We ran WC on B1 BaS and found that its volume is 31.7 Å^3/atom. When BaS (Fm-3m) is measured, the volume is 32.58 Å³/atom (diffraction).